Simulation summary

At the AM05 level, Cu2CdSiS4 (Pmn21) (at 5 GPa) shows a calculated smallest direct gap of 1.538 eV. Experiment gives Cu2CdSiS4 (Pmn21) at ambient pressure a band gap of 2.52 eV (powder, UV/Vis/NIR diffuse reflectance).
At the DFT (PBEsol) level, hexagonal KCdP (P63/mmc) shows a lowest Γ-point phonon frequency excluding acoustic modes (imaginary reported as negative) of 47.81 cm⁻¹.
According to hybrid DFT (HSE06), Ga4Te3Se3 (P1) (at 2 GPa) has an atomic volume of 27.3 Å³/atom.
At the TPSS level, orthorhombic RhPt5 (Cmmm) (-1.5% isotropic strain within the (010) plane) shows a mean density of states in a window of roughly ±0.2 eV centred on E_F of 1.819 states/eV per atom.